crystal & space group & case & theory & remark & computed band-gap energy [eV] & observed \\
\hline
Al$_{2}$Ga$_{5}$P$_{3}$Sb$_{4}$ & R3m & at 1.5 GPa & GAM & - & 0.00 & - \\
Mg$_{4}$GeTe$_{3}$S$_{2}$ & Cm & on the lattice of Mg4GeSe3S2 & hybrid DFT (HSE06) & - & 0.75 & - \\
Fr2NbOF5 & I4mm & -3% uniaxial strain along [100] & hybrid DFT (HSE06) & - & 6.27 & - \\
orthorhombic PdGe & - & - & hybrid DFT (HSE06) & - & 0.00 & - \\
Ni$_{2}$V$_{2}$CaBaSb$_{4}$ & C222 & - & DFT-PBEsol & - & 0.00 & - \\
AgNi$_{3}$Co$_{2}$ & P4/mmm & +0.75% biaxial strain in the (001) plane & hybrid DFT (HSE06) & - & 0.00 & - \\
PtCoSi$_{2}$ & Pmn2$_{1}$ & - & v2-sregTM & - & 0.00 & - \\
Ra$_{4}$TeSeF$_{4}$ & Cmmm & - & SOGGA & - & 2.59 & - \\
Zn$_{2}$Zr$_{3}$La$_{2}$ & R3m & - & hybrid DFT (HSE06) & - & 0.00 & - \\
CdNa$_{2}$SiSeTe$_{3}$ & Cm & - & r²SCAN+rVV10+SOC & - & 0.84 & - \\
GaHg$_{2}$AgTe$_{4}$ & I$\bar{4}$2m & on the lattice of AgCd2GaTe4 & GW (G0W0 from r²SCAN) & - & 0.49 & - \\
Pt$_{3}$CoCa$_{2}$ & R$\bar{3}$m & - & DFT-PBEsol & not the ground state & 0.00 & - \\
NaLiTiTeO6 & R3 & - & hybrid DFT (HSE06) & - & 4.53 & - \\
BN & Fmm2 & - & hybrid DFT (HSE06) & - & 4.68 & BN (h-BN, P63/mmc): band gap 6.1 eV \\
V4Te7Se & P3m1 & - & HSE06+D3(BJ) & - & 0.00 & - \\
ordered Hf$_{0.5}$Zr$_{0.5}$Mn$_{2}$ & F$\bar{4}$3m & +0.5% uniaxial strain along [110] & TM & - & 0.00 & - \\
ZnNa$_{4}$As$_{2}$ & R$\bar{3}$m & - & rSCAN & - & 0.94 & - \\
UNBr & P4/nmm & - & DFT (r2SCAN) & doubtful & 0.00 & - \\
BaZn2As2 & P4/mmm & - & WC & - & 0.00 & BaZn2As2 (tetragonal ThCr2Si2-type (beta), I4/mmm): band gap 0.23 eV (ceramic, four-probe dc conductivity) \\
ordered Ga$_{0.25}$Al$_{0.75}$As & Pm & - & DFT-PBEsol & - & 1.10 & Ga0.25Al0.75As (alloy, F-43m): band gap 2.0 eV (300 K, indirect, Schottky barrier photoresponse) \\
SnGeSi & P$\bar{3}$m1 & +4.5% biaxial strain in the (0001) plane, other dimensions held & HSEsol & - & 0.00 & - \\
Rb$_{2}$GeAs$_{2}$ & Ibam & - & SCAN+rVV10 & - & 1.11 & - \\
Sn$_{4}$CuPd$_{2}$ & R$\bar{3}$m & +5.4% shear strain between [0001] and [1-100] & hybrid DFT (HSE06) & - & 0.00 & - \\
FeLaF$_{6}$ & Fm$\bar{3}$m & -0.8% biaxial strain in the (110) plane & hybrid DFT (HSE06) & - & 5.18 & - \\